{"compound": "cubic antiperovskite Ba3SnO", "system": "at 2 GPa", "method": "N12", "volume [Å³/atom]": 30.2, "experimental value": "Ba3SnO (Pm-3m) at ambient pressure: volume 32.34 Å³/atom (diffraction)"}
{"compound": "orthorhombic PtCoNi2Al4", "space_group": "Amm2, No. 38", "method": "PET-OMat-S (machine-learned potential)", "volume [Å³/atom]": 12.6}
{"compound": "tetragonal ordered Sc2Si0.5Ge0.5O5", "space_group": "I-4m2, No. 119", "method": "DFT-PBEsol", "volume [Å³/atom]": 12.7}
{"compound": "P4S9", "space_group": "P21/c", "method": "r2SCAN+D4", "volume [Å³/atom]": 25.3, "experimental value": "volume 25.03 Å³/atom (diffraction)"}
{"compound": "cubic AsTe", "space_group": "Fm-3m, No. 225", "system": "+0.5% uniaxial strain along [001]", "method": "OFR2", "volume [Å³/atom]": 25.2}
{"compound": "CdSn4Se5", "space_group": "I4/mmm", "method": "HSE12s", "volume [Å³/atom]": 26.7}
{"compound": "rhombohedral CuGaSi2O6", "space_group": "R3, No. 146", "method": "DFT (LDA)", "volume [Å³/atom]": 8.7}
{"compound": "TiSnPtSe6", "space_group": "Cm", "method": "r2SCAN+rVV10", "volume [Å³/atom]": 23.5}
{"compound": "monoclinic ordered Hf1.5Zr0.5Ni2GaSb", "space_group": "C2, No. 5", "system": "-1.2% uniaxial strain along [001]", "method": "SevenNet-0 (machine-learned potential)", "volume [Å³/atom]": 18.0}
{"compound": "monoclinic BiSbS3", "space_group": "Cc, No. 9", "method": "DFT-PBEsol", "volume [Å³/atom]": 24.1}
{"compound": "orthorhombic H4Hg2N2BrCl", "space_group": "Pmm2, No. 25", "method": "DFT-HSE06", "volume [Å³/atom]": 16.5}
{"compound": "ZrTi3B2", "space_group": "P-1", "system": "-1.5% biaxial strain in the (100) plane", "method": "DFT-r2SCAN", "volume [Å³/atom]": 13.7}
{"compound": "orthorhombic ordered W1.5Mo0.5Si", "space_group": "Fmm2, No. 42", "system": "-2% uniaxial strain along [100]", "method": "BEEF-vdW", "volume [Å³/atom]": 14.5}
{"compound": "rhombohedral KAgCl3", "space_group": "R-3c, No. 167", "system": "+0.8% biaxial strain in the (0001) plane", "method": "PET-OMat-S (machine-learned potential)", "volume [Å³/atom]": 26.7}
{"compound": "tetragonal CoPd6Al", "space_group": "P4/mmm, No. 123", "method": "PET-OMat-S (machine-learned potential)", "remark": "not the ground state", "volume [Å³/atom]": 14.6}
{"compound": "trigonal LaZrNbO6", "space_group": "P-31c, No. 163", "method": "DFT-HSE06", "volume [Å³/atom]": 14.3}
{"compound": "RuO2", "space_group": "P42/mnm", "system": "+1% biaxial strain in the (110) plane", "method": "PET-OMAD-S (machine-learned potential)", "volume [Å³/atom]": 10.4, "experimental value": "unstrained RuO2 (P42/mnm): volume 10.45 Å³/atom (diffraction)"}
{"compound": "D022 tantalum trialuminide", "method": "EAM (force field)", "volume [Å³/atom]": 16.8, "experimental value": "volume 15.75 Å³/atom (293 K, diffraction)"}
{"compound": "cubic Rh3GaC", "space_group": "Pm-3m, No. 221", "method": "AM05", "volume [Å³/atom]": 12.7}
{"compound": "rhombohedral Al3NO7", "space_group": "R3m, No. 160", "method": "DFT-r2SCAN", "volume [Å³/atom]": 10.2}
{"compound": "monoclinic Pt7In3", "space_group": "C2/m, No. 12", "system": "-0.8% uniaxial strain along [010]", "method": "DFT-r2SCAN", "volume [Å³/atom]": 16.5}
{"compound": "tetragonal Ta5WMn4", "space_group": "P4/mmm, No. 123", "method": "DFT-PBEsol", "volume [Å³/atom]": 14.5}
{"compound": "hexagonal SrRuO3 (monostrontium ruthenate)", "space_group": "P63mc, No. 186", "system": "at 10 GPa", "method": "DFT-r2SCAN", "volume [Å³/atom]": 12.2, "experimental value": "SrRuO3 (Pnma) at ambient pressure: volume 12.08 Å³/atom (diffraction)"}
{"compound": "In4SiS3", "space_group": "Cmmm", "method": "DFT-r2SCAN", "volume [Å³/atom]": 22.0}
{"compound": "orthorhombic In2B2NAs3", "space_group": "Amm2, No. 38", "system": "at 3 GPa", "method": "PET-OMat-S (machine-learned potential)", "volume [Å³/atom]": 17.4}
{"compound": "tetragonal Zr3Ru2Pt", "space_group": "P4/mmm, No. 123", "system": "+3% biaxial strain in the (001) plane", "method": "PET-OMat-S (machine-learned potential)", "volume [Å³/atom]": 18.2}
{"compound": "ZrNbW4Cr2N4", "space_group": "I4mm", "method": "DFT-PBEsol", "volume [Å³/atom]": 11.6}
{"compound": "tetragonal MnAlSi", "space_group": "P4/nmm, No. 129", "method": "DFT-PBEsol", "volume [Å³/atom]": 13.7}
{"compound": "CePd2Zn3", "space_group": "P6/mmm", "method": "DFT-r2SCAN", "volume [Å³/atom]": 17.5}
{"compound": "hexagonal Ti3Al (trititanium aluminide)", "space_group": "P63/mmc, No. 194", "method": "HISS", "volume [Å³/atom]": 16.3, "experimental value": "volume 16.72 Å³/atom (300 K, diffraction)"}
{"compound": "Al4CO4", "space_group": "Cmc21", "system": "+1% uniaxial strain along [001]", "method": "DFT-r2SCAN", "volume [Å³/atom]": 12.4, "experimental value": "unstrained Al4CO4 (Cmc21): volume 12.46 Å³/atom (diffraction)"}
{"compound": "tetragonal Co2PtNi9", "space_group": "P4/mmm, No. 123", "method": "MACE-MPA-0 (machine-learned potential)", "volume [Å³/atom]": 11.4}